Computed values

Within MS2, CdSiP2 chalcopyrite is found to have a bulk modulus of 86 GPa. When it is measured, the bulk modulus is 97 GPa (chalcopyrite). CuMnO2 [C2/m] was studied in LAK, Reuss's bound, as under hydrostatic pressure, where its bulk modulus equals 99 GPa. When it is measured, the bulk modulus is 116 GPa (monoclinic distorted delafossite, powder, synchrotron XRD in diamond anvil cell).